First-principles data

Task: estimate the GGA-PBEsol result for ZrNbSe2Te2 in P2/m.
Answer: density of states within about 0.2 eV of the Fermi level 0.574 states/eV per atom, shear modulus (Hill average) 24.15 GPa and Young's modulus (Hill average) 57.73 GPa

Task: estimate the BLYP result for tetragonal ZnCoPb₂S₄ in #123.
Answer: net magnetic moment 0.20 μB per atom

Task: estimate the RPBE result for bcc indium metal.
Answer: volume 29.7 Å³ per atom
Experimentally, In (I4/mmm) has a volume of 25.49 Å³/atom (diffraction).

Q: What does GGA-PBEsol give for tetragonal InAuCs₂Br₆ in #123?
A: The volume is 32.7 Å³ per atom.

Q: What does PET-MAD-S 1.6 (machine-learned potential) give for WC-type MoN in P-6m2 (-1% uniaxial strain along [1-100])?
A: The energy relative to the unstrained cell is 0.971 meV/atom and the uniaxial stress, positive in tension is -3.186 GPa.

Q: What does PW91 give for HfNbSi4 in Amm2?
A: The calculated band gap is 0.00 eV.

Q: What does HSE give for trigonal SnPb₂Se₃ in #164 (at 1 GPa)?
A: The calculated band gap is 0.45 eV.
In experiments on SnPb2Se3 (alloy, Fm-3m), the band gap is 0.1 eV (film, doped, 2 K, infrared Landau-level magneto-spectroscopy).

Q: What does PET-OMat-S (machine-learned potential) give for body-centered cubic molybdenum?
A: The shear modulus (Hill average) is 110.2 GPa, the Young's modulus (Hill average) is 287.7 GPa, the elastic constant C11 is 434.9 GPa, the elastic constant C12 is 152.1 GPa and the elastic constant C44 is 93.22 GPa.
In the lab, it shows a shear modulus of 119.49 GPa (298 K), a Young's modulus of 324 GPa (wire), a C11 of 441 GPa (cubic, single crystal, 298 K, adiabatic), a C12 of 179 GPa (single crystal) and a C44 of 110 GPa (single crystal, 293 K, ultrasonic).

Q: What does r²SCAN give for tetragonal Zn₂Na₂O₃ in #96?
A: The mean electron effective mass is 0.29 electron masses.

Q: What does r²SCAN give for hexagonal TaSiC₂ in #186?
A: The density of states within about 0.2 eV of the Fermi level is 0.333 states/eV per atom.

Task: estimate the GGA-PBE result for orthorhombic Ni₅Pd₄Fe₂Mn in #25 (-2% biaxial strain in the (001) plane).
Answer: density of states within about 0.4 eV of the Fermi level 0.764 states/eV per atom, spin polarisation near the Fermi level -45.18 % and largest spin moment on one atom 3.584 μB

Q: What does LAK give for hexagonal NbTaN₂ in #174 (-1% biaxial strain in the (0001) plane) (remark: doubtful)?
A: The density of states within about 0.4 eV of the Fermi level is 0.104 states/eV per atom.